{"compound": "RhGe", "space_group": "Pnma", "method": "DFT (PBEsol)", "lattice constant a [Å]": 5.655, "lattice constant b [Å]": 3.265, "lattice constant c [Å]": 6.425, "density [g/cm³]": 9.828, "mean distance to the nearest neighbour [Å]": 2.461, "experiment": "a = 5.7, b = 3.25, c = 6.48 Å (diffraction, on the paper's own axes), density 9.7 g/cm³ (calculated from X-ray cell)"}
{"compound": "orthorhombic tridymite (SiO2)", "space_group": "C2221", "method": "DFT (PBE)", "lattice constant a [Å]": 5.044, "lattice constant b [Å]": 8.923, "lattice constant c [Å]": 8.378, "density [g/cm³]": 2.116, "mean distance to the nearest neighbour [Å]": 1.620, "shortest distance from Si to its first shell of neighbours [Å]": 1.616, "experiment": "a = 5.034, b = 8.755, c = 8.212 Å (diffraction, on the paper's own axes), density 2.26 g/cm³ (α-tridymite)"}
{"compound": "tetragonal AgMn2BiO4", "space_group": "P4/nmm, No. 129", "method": "PBE+U", "lattice constant a [Å]": 7.545, "lattice constant c [Å]": 4.816}
{"compound": "orthorhombic Hf3SiO8", "space_group": "Cmmm, No. 65", "method": "DFT (PBEsol)", "remark": "doubtful", "lattice constant a [Å]": 6.576, "lattice constant b [Å]": 6.591, "lattice constant c [Å]": 6.169, "mean distance from the Hf site to its 6 nearest neighbours [Å]": 2.069}
{"compound": "monoclinic NbWMo2S8", "space_group": "Cm, No. 8", "system": "4.5 GPa", "method": "PBE+D3(BJ)", "lattice constant a [Å]": 23.60, "lattice constant b [Å]": 3.152, "lattice constant c [Å]": 5.464, "density [g/cm³]": 6.090, "mean distance to the nearest neighbour [Å]": 2.395, "shortest distance from Mo to its first shell of neighbours [Å]": 2.391}
{"compound": "Te", "space_group": "Pm-3m", "system": "started as C2/m", "method": "rVV10", "lattice constant a [Å]": 3.235, "density [g/cm³]": 6.257, "mean distance to the nearest neighbour [Å]": 3.235, "shortest distance from Te to another atom [Å]": 3.235, "experiment": "Te (hexagonal-rhombohedral, P3121): density 6.24 g/cm³ (293 K)"}
{"compound": "InGaAlP3", "space_group": "P3m1", "system": "+2% biaxial strain in the (0001) plane", "method": "DFT (PBEsol)", "lattice constant a [Å]": 4.031, "lattice constant c [Å]": 9.623, "density [g/cm³]": 3.733, "mean distance to the nearest neighbour [Å]": 2.398, "shortest distance from Al to its first shell of neighbours [Å]": 2.354, "longest distance from Al to its first shell of neighbours [Å]": 2.432}
{"compound": "hexagonal ZrWC2", "space_group": "P-6m2, No. 187", "method": "DFT (PBEsol)", "lattice constant a [Å]": 3.034, "lattice constant c [Å]": 5.781, "density [g/cm³]": 10.77, "mean distance to the nearest neighbour [Å]": 2.231, "shortest distance from Zr to its first shell of neighbours [Å]": 2.359, "longest distance from Zr to its first shell of neighbours [Å]": 2.359}
{"compound": "Ba6AgIn", "space_group": "P-6m2", "system": "at 1.5 GPa", "method": "DFT (PBEsol)", "lattice constant a [Å]": 7.803, "density [g/cm³]": 5.681, "longest distance from In to its first shell of neighbours [Å]": 3.904, "change in volume [%]": -7.958}
{"compound": "monoclinic Ga3Al3N5As", "space_group": "Cm, No. 8", "method": "DFT (PBE)", "lattice constant a [Å]": 12.33, "lattice constant b [Å]": 3.298, "lattice constant c [Å]": 7.877, "density [g/cm³]": 4.688, "mean distance to the nearest neighbour [Å]": 1.986, "β of the conventional cell [°]": 105.7}
{"compound": "trigonal Ga2NP", "space_group": "P-3m1, No. 164", "system": "1.5 GPa", "method": "rVV10", "lattice constant a [Å]": 3.252, "lattice constant c [Å]": 15.28, "density [g/cm³]": 4.378, "mean distance to the nearest neighbour [Å]": 2.153, "shortest distance from N to its first shell of neighbours [Å]": 1.877, "longest distance from N to its first shell of neighbours [Å]": 1.877}
{"compound": "Ge2SSe", "system": "atomically thin sheet", "method": "DFT (PBEsol)", "lattice constant a [Å]": 3.846, "lattice constant b [Å]": 4.062, "mean distance to the nearest neighbour [Å]": 2.440, "height between the outermost atoms [Å]": 2.488}
{"compound": "monoclinic VPt2Se6", "space_group": "C2/m, No. 12", "system": "-4.5% isotropic strain within the (001) plane", "method": "PBE+D3(BJ)", "lattice constant a [Å]": 18.20, "lattice constant b [Å]": 3.494, "lattice constant c [Å]": 5.488, "density [g/cm³]": 8.707, "mean distance to the nearest neighbour [Å]": 2.495, "shortest distance from Pt to its first shell of neighbours [Å]": 2.493}
{"compound": "NbMo3S8", "space_group": "Pmm2", "system": "+4.5% uniaxial strain along [001]", "method": "r2SCAN+D3(BJ)", "lattice constant a [Å]": 3.182, "lattice constant b [Å]": 12.10, "lattice constant c [Å]": 5.822, "density [g/cm³]": 4.722, "mean distance to the nearest neighbour [Å]": 2.415, "shortest distance from Nb to its first shell of neighbours [Å]": 2.435}
{"compound": "Ga3PAs2", "space_group": "P3m1", "system": "+1.5% biaxial strain in the (0001) plane", "method": "DFT (PBE)", "lattice constant a [Å]": 4.065, "lattice constant c [Å]": 9.751, "density [g/cm³]": 4.640, "mean distance to the nearest neighbour [Å]": 2.449, "shortest distance from P to its first shell of neighbours [Å]": 2.390, "longest distance from P to its first shell of neighbours [Å]": 2.459}
{"compound": "hexagonal Ir2Cu3Al3", "space_group": "P-6m2, No. 187", "system": "2 GPa", "method": "DFT (PBE)", "lattice constant a [Å]": 4.202, "lattice constant c [Å]": 7.656, "density [g/cm³]": 9.305, "mean distance to the nearest neighbour [Å]": 2.462, "shortest distance from Al to its first shell of neighbours [Å]": 2.426, "longest distance from Al to its first shell of neighbours [Å]": 2.765}
{"compound": "orthorhombic InAl3As4", "space_group": "Amm2, No. 38", "system": "-0.5% isotropic strain within the (010) plane", "method": "DFT (PBEsol)", "lattice constant a [Å]": 4.070, "lattice constant b [Å]": 8.205, "lattice constant c [Å]": 11.49, "density [g/cm³]": 4.289, "mean distance to the nearest neighbour [Å]": 2.472, "shortest distance from Al to its first shell of neighbours [Å]": 2.438}
{"compound": "V2AlO4", "space_group": "I41/amd", "system": "-1.5% biaxial strain in the (001) plane", "method": "DFT (PBE)", "lattice constant a [Å]": 5.760, "lattice constant c [Å]": 8.434, "density [g/cm³]": 4.579, "mean distance to the nearest neighbour [Å]": 1.856, "shortest distance from O to its first shell of neighbours [Å]": 1.779, "longest distance from O to its first shell of neighbours [Å]": 1.779}
{"compound": "α-GeTe", "space_group": "R3m", "method": "DFT (PBEsol)", "lattice constant a [Å]": 4.162, "lattice constant c [Å]": 10.47, "density [g/cm³]": 6.351, "mean distance to the nearest neighbour [Å]": 2.833, "shortest distance from Ge to its first shell of neighbours [Å]": 2.833, "longest distance from Ge to its first shell of neighbours [Å]": 3.120, "experiment": "a = 4.156, c = 10.663 Å (rhombohedral), density 6.2 g/cm³ (rhombohedral, low-temperature, experimental density)"}
{"compound": "tetragonal perovskite BaTiO3", "system": "+2% isotropic strain within the (001) plane", "method": "DFT (PBEsol)", "lattice constant a [Å]": 4.038, "lattice constant c [Å]": 3.952, "density [g/cm³]": 6.008, "mean distance to the nearest neighbour [Å]": 2.115, "shortest distance from Ti to its first shell of neighbours [Å]": 1.868, "strain normal to the (001) plane [%]": -2.097, "experiment": "unstrained BaTiO3 (perovskite, P4mm): density 6.02 g/cm³; unstrained BaTiO3 (tetragonal perovskite type, P4mm): a = 3.989, c = 4.029 Å"}
{"compound": "monoclinic InAlPAs", "space_group": "Pm, No. 6", "system": "under uniaxial strain of -1.5% in the [010] direction", "method": "DFT (r2SCAN)", "lattice constant a [Å]": 7.121, "lattice constant b [Å]": 4.024, "lattice constant c [Å]": 10.05, "density [g/cm³]": 4.285, "mean distance to the nearest neighbour [Å]": 2.456, "shortest distance from P to its first shell of neighbours [Å]": 2.375}
{"compound": "VSnS4", "space_group": "P3m1", "system": "-1.5% biaxial strain in the (0001) plane", "method": "PBE+D3(BJ)", "lattice constant a [Å]": 3.419, "lattice constant c [Å]": 11.52, "density [g/cm³]": 4.244, "mean distance to the nearest neighbour [Å]": 2.456, "shortest distance from S to its first shell of neighbours [Å]": 2.392, "longest distance from S to its first shell of neighbours [Å]": 2.519}
{"compound": "tetragonal GeSb2Se4", "space_group": "I-4m2, No. 119", "system": "4.5 GPa", "method": "DFT (PBEsol)", "lattice constant a [Å]": 5.536, "lattice constant c [Å]": 10.85, "density [g/cm³]": 6.313, "mean distance to the nearest neighbour [Å]": 2.721, "shortest distance from Ge to its first shell of neighbours [Å]": 2.657, "longest distance from Ge to its first shell of neighbours [Å]": 2.770}
{"compound": "tetragonal Fe3CoPtNi", "space_group": "P4mm, No. 99", "system": "-0.5% isotropic strain within the (001) plane", "method": "DFT (PBEsol)", "lattice constant a [Å]": 2.628, "lattice constant c [Å]": 10.20, "density [g/cm³]": 11.33, "mean distance to the nearest neighbour [Å]": 2.472, "shortest distance from Ni to its first shell of neighbours [Å]": 2.469, "longest distance from Ni to its first shell of neighbours [Å]": 2.628}